Simulation summary

## Nb1 W4 (100) [C2/m], 6.5 Å thick film
r2SCAN+SOC results
work function: 4.34 eV

## Cu3 Sn1 [P63/mmc], Au dopant on a Sn site (AuSn), sublattice concentration 1/6
HISS results
density of states N(E) averaged over approximately E_F ± 0.4 eV: 0.213 states/eV per atom

## Ge9 Sn5 [Imm2]
rev-vdW-DF2 results
density of states N(E) averaged over approximately E_F ± 0.4 eV: 0.116 states/eV per atom

## In5 N3 P2 [Cm], Hg dopant on an In site (HgIn) (site 3 of 5), sublattice concentration 1/15
r²SCAN results
lattice parameter a: 6.476 Å
unit cell dimension b: 3.739 Å
unit cell dimension c: 15.95 Å
⟨d⟩ from the doped site to its 4 NNs: 2.474 Å
relative change in mean atomic volume: -0.733 %

## Ba3AlInO6 [Cmcm]
r2SCANh results
remark: doubtful: it includes the strain energy of another functional's geometry
mixing energy relative to Ba3In2O6 and Ba3Al2O6 in the I4/mmm structure: -15.47 meV atom⁻¹

## Ag1 Pd2 Sb1 [Fm-3m]
GGA-PBEsol results
lowest Γ-point phonon frequency excluding acoustic modes (imaginary reported as negative): 116.4 cm⁻¹

## As3 Ga1 In2 (110) [C2221], 5.7 Å thick film
HSE results
VBM depth below vacuum: 4.70 eV

## Cr2 Ge1 Se6 V1 [R3], neutral H in an interstitial position (H_i), relative to the pure elements, supercell of 40 atoms
GGA-PBEsol results
formation enthalpy: 0.52 eV

## BaN3Br [P21/m]
LDA results
calculated band gap: 3.86 eV

## La3 N3 O4 Si2 [I-4m2], neutral H in an interstitial position (H_i), 48 atoms/cell
HSE results
calculated largest energy gap near the Fermi level: 1.927 eV
calculated occupied-unoccupied gap: 0.000 eV

## Ir3 Pt1 (110) [P4/mmm], 5.8 Å thick film
HSE results
calculated band gap: 0.00 eV

## Al3 Fe1 Ti2 [P63/mmc], neutral Fe-on-Ti antisite (FeTi), relative to the pure elements, supercell of 36 atoms
GGA-PBEsol results
formation enthalpy: 1.01 eV

## Ce1 Pt1 [Cmcm]
GGA-PBEsol results
density of states N(E) averaged over approximately E_F ± 0.2 eV: 3.065 states/eV per atom
mean Fermi speed: 1.268 10⁵ m/s
spin polarization P close to the Fermi level: 46.56 %
largest atomic spin magnetic moment: 0.343 μ_B

## Ag7 Pt2 [P-62m]
EAM (force field) results
c44: 23.70 GPa
maximum zone-centre vibrational frequency of the computational cell: 173.9 cm⁻¹
Poisson's ratio from the Hill-averaged bulk and shear moduli: 0.365
longitudinal acoustic velocity (polycrystalline average): 3.639 km s⁻¹
v_t (polycrystal): 1.679 km s⁻¹
Debye temperature (elastic): 221.3 K

## sodium hydrogen fluoride (NaHF2) [Pnnm]
GGA-PBEsol results
formation energy from the elements: -2.28 eV atom⁻¹
experiment: NaHF2 (R-3m): formation enthalpy = -920.5 kJ/mol (298.15 K, evaluated thermochemical table)

## CoC4N2H4Cl2, 2D sheet
TASK results
largest atomic spin magnetic moment: 2.719 μ_B

## Co3 Cu4 [Imm2]
GGA-PBEsol results
B_0: 193 GPa

## Cr2 Mg2 O7 (110) [C2/m], 4.9 Å thick film
GGA-PBEsol results
largest atomic spin magnetic moment: 0.749 μ_B

## Ir4 Rh5 (100) [I4/mmm], 8.1 Å thick film
r²SCAN results
work function: 4.57 eV

## As6 La5 Y1 [C2/m]
HSE results
density of states N(E) averaged over approximately E_F ± 0.4 eV: 0.059 states/eV per atom

## Nb2In [I4/mmm], neutral Nb vacancy, 27-atom cell
HISS results
density of states N(E) averaged over approximately E_F ± 0.4 eV: 0.515 states/eV per atom

## Au1 Fe2 Hf5 [I4/mcm], neutral Au-site vacancy (VAu), 32 atoms/cell
r2SCAN-L results
density of states N(E) averaged over approximately E_F ± 0.4 eV: 0.883 states/eV per atom

## Nb2 Pt5 Ta2 [Immm]
rSCAN results
remark: doubtful: it includes the strain energy of another functional's geometry
formation energy from the elements: -0.54 eV atom⁻¹

## wurtzite BP [P63mc]
HSE results
calculated largest energy gap near the Fermi level: 1.667 eV
calculated occupied-unoccupied gap: 1.667 eV
experiment: BP (adamantine, F-43m): band gap = 2.0 eV (300 K)